Task: estimate the HSE06@PBE result for K2PdC2 (potassium palladium carbide) (space group P-3m1).
Answer: theoretical band gap 2.31 eV
Experiment gives K2PdC2 (P-3m1) an optical gap of 2.55 eV (at the absorption edge's inflection point, at an unstated temperature, by diffuse reflectance, on a powder).

Q: What does GGA-PBE give for CdMgSe2 (cadmium magnesium selenide) (space group P3m1)?
A: The theoretical band gap is 1.31 eV.

Q: What does HSE03 give for beta-Mg2Si (-1.2% uniaxial deformation along [111])?
A: The theoretical band gap is 0.37 eV.
Experiment gives unstrained Mg2Si (antifluorite, Fm-3m) a band gap of 0.77 eV (0 K, indirect).

Q: What does PBE+SOC give for intermetallic W2Ta (space group I4/mmm)?
A: The theoretical band gap is 0.00 eV.

Q: What does GGA-PBEsol give for Heusler YAu2In (space group Fm-3m)?
A: The theoretical band gap is 0.00 eV.

Q: What does HSE06@PBE give for rock salt SrTe (space group Fm-3m) ((111) in-plane biaxial strain of +3.6%, no out-of-plane cell relaxation)?
A: The theoretical band gap is 2.46 eV.
As measured, unstrained SrTe (Fm-3m) has a smallest direct gap of 3.6 eV (optical spectroscopy).

Q: What does PBE0 give for zinc-blende CdTe (space group F-43m) (at 4 GPa)?
A: The theoretical band gap is 2.41 eV.
Measurements on CdTe (F-43m) at ambient pressure find a band gap of 1.5 eV (bulk).

Q: What does HSE give for MgZnO2 (space group P4/mmm)?
A: The theoretical band gap is 3.43 eV.
Experimentally, MgZnO2 (alloy, P63mc) has a band gap of 4.5 eV (film).

Q: What does HSE06@PBE give for ZnAl2Se4 (zinc aluminum selenide) (space group I-4)?
A: The theoretical band gap is 3.22 eV.
When it is measured, the band gap is 3.52 eV (13 K, optical energy gap).

Task: estimate the HSE06@PBE result for Al2PAs (space group P-4m2) ((001) in-plane biaxial strain of +2%, no out-of-plane cell relaxation).
Answer: theoretical band gap 1.98 eV

Task: estimate the HSE06@PBE result for Ca2SeO (space group P4/mmm).
Answer: theoretical band gap 3.56 eV

Q: What does HSE06@PBE give for cubic InP (space group F-43m) ((001)-plane biaxial strain: -0.75%)?
A: The theoretical band gap is 1.35 eV.
As measured, unstrained InP (zincblende, F-43m) has a band gap of 1.34 eV (298 K, direct).

Task: estimate the r²SCAN result for MgPb3Se4 (magnesium lead selenide) (space group Pm-3m) (remark: doubtful: the gap is so narrow that the bands may be crossed or inverted).
Answer: theoretical band gap 0.11 eV

Q: What does HSE03 give for anatase TiO2 (space group I41/amd)?
A: The theoretical band gap is 3.28 eV.
As measured, it has a band gap of 3.2 eV (anatase, bulk).

Q: What does GGA-PBE give for rock salt ZrC (P = 2 GPa)?
A: The theoretical band gap is 0.00 eV.

Task: estimate the GGA-PBEsol result for MoTiC2 (space group P-3m1).
Answer: theoretical band gap 0.00 eV

Q: What does SCAN give for In3GaAs4 (indium gallium arsenide) (space group P-4m2)?
A: The theoretical band gap is 0.00 eV.
Measurements on In0.75Ga0.25As (alloy, F-43m) find a band gap of 0.57 eV (12 K, band-to-band photoluminescence peak).

Task: estimate the HSE06@PBE result for rutile SnO2 (space group P42/mnm).
Answer: theoretical band gap 2.70 eV
When it is measured, the band gap is 3.5 eV (rutile).

Q: What does GGA-PBEsol give for L12 HfRh3 ((001)-plane biaxial strain: -1.2%)?
A: The theoretical band gap is 0.00 eV.
Measurements on unstrained HfRh3 (Cu3Au type, Pm-3m) find a band gap of 0 eV (a metal, no gap).

Q: What does GGA-PBEsol give for Be4Te3Se (space group P-43m)?
A: The theoretical band gap is 1.81 eV.

Q: What does HSE06@PBE give for HgAlGaS4 (mercury aluminum gallium sulfide) (space group I-4)?
A: The theoretical band gap is 2.88 eV.

Q: What does HSE give for BaAuAs (barium gold arsenide) (space group P63/mmc) (in the BaAuSb lattice)?
A: The theoretical band gap is 0.00 eV.

Q: What does PBE0@PBE give for NaTlO2 (sodium thallium oxide) (space group R-3m) ((0001)-plane biaxial strain: -1%)?
A: The theoretical band gap is 2.49 eV.

Task: estimate the r²SCAN result for C15 ZrMo2 (P = 2.5 GPa).
Answer: theoretical band gap 0.00 eV
As measured, ZrMo2 (Laves, Fd-3m) at ambient pressure has a band gap of 0 eV (a metal, no gap).

Q: What does DFT-LDA give for AuSb2 (space group Pa-3) (at 8 GPa)?
A: The theoretical band gap is 0.00 eV.
In experiments on AuSb2 (Pa-3) at ambient pressure, the band gap is 0 eV (a metal, no gap).

Q: What does GW (G₀W₀@PBE) give for rock salt MgS ((001)-plane biaxial strain: -1%)?
A: The theoretical band gap is 4.25 eV.

Task: estimate the GGA-PBEsol result for AuCu3-type YIn3 (space group Pm-3m) (-1.5% biaxial strain in the (001) plane).
Answer: theoretical band gap 0.00 eV
When unstrained YIn3 (L1_2, Pm-3m) is measured, the band gap is 0 eV (a metal, no gap).

Q: What does HSE03 give for InGaPAs (space group P3m1)?
A: The theoretical band gap is 0.98 eV.

Task: estimate the GW (G₀W₀@PBE) result for zinc blende ZnS ([001]–[110] shear strain: +4.5%).
Answer: theoretical band gap 3.23 eV
In experiments on unstrained ZnS (zincblende, F-43m), the band gap is 3.68 eV (300 K).

Task: estimate the r²SCAN result for V2WCN2 (space group P3m1).
Answer: theoretical band gap 0.00 eV

Q: What does GGA-PBEsol give for hcp Cd ([0001]–[11-20] shear strain: +4.5%)?
A: The theoretical band gap is 0.00 eV.
Experiment gives unstrained Cd (P63/mmc) a band gap of 0 eV (a metal, no gap).

Q: What does GGA-PBEsol give for intermetallic TiAg (space group P-3m1)?
A: The theoretical band gap is 0.00 eV.